Pt<sub>3</sub>SiY<sub>4</sub> in Pmm2
functional: DFT (r2SCAN)
volume per atom: 22.3 Å3/atom

Nb<sub>3</sub>O<sub>12</sub>RbTe<sub>2</sub> in Pbcm
functional: r2SCANh
volume per atom: 14.6 Å3/atom

Ca5Ga2As6 in Pbam
functional: DFT (r2SCAN)
volume per atom: 23.9 Å3/atom
expt.: volume = 23.90 Å³/atom (diffraction)

F<sub>6</sub>GaV in R-3
functional: r2SCAN+U
volume per atom: 12.0 Å3/atom

Mg3Sn in P63/mmc
functional: DFT (r2SCAN)
volume per atom: 22.2 Å3/atom

ZrSe5 in Cmcm
functional: vdW-DF3-opt2
volume per atom: 25.9 Å3/atom

Ag13Cd3 in Amm2
functional: r2SCAN+D4
volume per atom: 17.5 Å3/atom

FePt<sub>5</sub> in Cmmm
functional: DFT (r2SCAN)
volume per atom: 14.9 Å3/atom